SrSbSe3 (R-3), 2D sheet, 2-layer-thick film by PBE+rVV10L => ionization energy 5.97 eV
ZrRuNiSi2 (I-4m2), (100) facet, 3.8-Å-thick slab by DFT (PBE) (remark: doubtful) => density of states within about 0.2 eV of the Fermi level 0.437 states/eV per atom
CuZnSn (Fmmm), (110) surface, 6.8 Å film by DFT (PBE) => work function 3.91 eV
Ga4AlSb5 (R3m), (11-20) surface, 4.3 Å film by PET-OMAD-S+D3(BJ) (machine-learned potential) => surface energy 0.71 J/m2
Ti2AgZn (P4/mmm), (110) surface, 4.0 Å film by DFT (PBEsol) => mean distance to the nearest neighbour 2.672 Å, distance between the film's outermost nuclei 1.926 Å, shortest distance between two atoms 2.643 Å
CuCrS2 (R3m), (11-20) surface, 5.2 Å film by DFT (PBE) => largest spin moment on one atom 3.253 μB
GeC (Imm2), neutral germanium vacancy (V_Ge) (site 2 of 3), supercell size: 30 atoms by r2SCAN meta-GGA => density of states within about 0.4 eV of the Fermi level 0.257 states/eV per atom
SnWO5 (Cm), indium-for-tin substitution (In_Sn) (site 2 of 3), 1/6 substitution by HSE06 hybrid DFT (remark: doubtful) => theoretical widest gap near the Fermi level 2.009 eV
Hf3S4Se2 (P-3m1), neutral copper interstitial (Cu_i), supercell size: 36 atoms by PBE+D3(BJ) (remark: doubtful) => net spin moment of the cell 0.118 μB, largest spin moment on one atom 0.010 μB
CrSBr (Pmmn) by HSE06 hybrid DFT => largest spin moment on one atom 3.106 μB; vs experiment: ordered moment 3.09 μB (orthorhombic FeOCl-type, for Cr, 1.8 K, neutron powder diffraction)
CoPdNi (P3m1), (11-20) surface, 6.5 Å film by RPBE => work function 4.13 eV
rhombohedral GeSe (R3m), sheet, 1 layer by rev-vdW-DF2 (remark: doubtful) => electron affinity 3.50 eV; vs experiment: GeSe (Pnma): electron affinity 4.27 eV (ionisation energy less the band gap)